First-principles data

Within HSE06, InGaAlN3 [I2_12_12_1] (remark: doubtful: a label or description may not fit the structure that was computed) is found to have a calculated band gap of 2.53 eV. Within HISS, V3Ag2 [I4/mmm] is found to have a calculated band gap of 0.00 eV. Ag4AlGa3Te8 [P1] was studied in M06-2X, where its calculated band gap equals 4.09 eV. Within DD-RSH-CAM, LiSb3O4Br2 [Amm2] ((100) plane strained biaxially by -1%) is found to have a calculated band gap of 2.92 eV. NbNi5 [C2/m] was studied in r2SCAN, where its calculated band gap equals 0.00 eV. C8H26Al2N4 [P-1] was studied in DSH, where its calculated band gap equals 7.14 eV. Within PBEsol, La2Ir3RhGe4 [P-4m2] (at 20 GPa) is found to have a calculated band gap of 0.00 eV. Mo3Cd [Pm-3n] was studied in HISS, where its calculated band gap equals 0.00 eV. TaNb2Si3Ge3 [C2] was studied in HSE06, where its calculated band gap equals 0.00 eV. AISe (AgInSe2) [Imma] was studied in r2SCAN, where its calculated band gap equals 0.00 eV. In the lab, AgInSe2 (chalcopyrite, I-42d) shows a band gap of 1.2 eV (direct). Within HSE06, Ca3Ga3Si2SbO14 [P321] (under biaxial strain of +3% in the (0001) plane, other dimensions fixed) is found to have a calculated band gap of 5.05 eV. β-trilithium tantalate [C2/c] (-3% axial strain along [100] at fixed cross-section) was studied in HSE06, where its calculated band gap equals 6.22 eV. Experimentally, unstrained Li3TaO4 (C2/c) has a smallest direct gap of 4.85 eV (diffuse reflectance). ZnGa2GeO6 [R3] was studied in WC, where its calculated band gap equals 2.23 eV. Within revTPSS, LiZr2Mo [P4/mmm] (remark: doubtful: it relaxed to a cell whose proportions differ from the given one's by over 8%) is found to have a calculated band gap of 0.00 eV. YGaSe3 [Pnma] was studied in HSE06, where its calculated band gap equals 1.41 eV. zirconium(IV) molybdate (ZrMo2O8) [P-3m1] was studied in HSE06, where its calculated band gap equals 4.54 eV. ScNi2 [Fd-3m] (-2% uniaxial strain along [001]) was studied in HSE06, where its calculated band gap equals 0.00 eV. LuMn2Sn2 [I4/mmm] (-4.5% biaxial strain in the (100) plane, other dimensions held) was studied in HISS (remark: not the ground state; doubtful), where its calculated band gap equals 0.00 eV. C2H4Sb4 [Cc] (at 1.5 GPa) was studied in r²SCAN+D3(BJ)+SOC, where its calculated band gap equals 0.21 eV. Within PBE0, CH4N2Te [Pnma] is found to have a calculated band gap of 4.30 eV. Within HSE06+D3, C10H6Te2 [P-1] (-1.2% biaxial strain in the (001) plane) is found to have a calculated band gap of 2.72 eV. carbon bisulfide (CS2) [Cmce] ((010) plane strained biaxially by +1.5%) was studied in DSH, where its calculated band gap equals 6.05 eV. Ti3SiB [Cmcm] was studied in BEEF-vdW, where its calculated band gap equals 0.00 eV. Within r²SCAN0, NaSnAs [P6_3mc] is found to have a calculated band gap of 1.46 eV. In experiments on it, the band gap is 0.65 eV (powder, diffuse reflectance).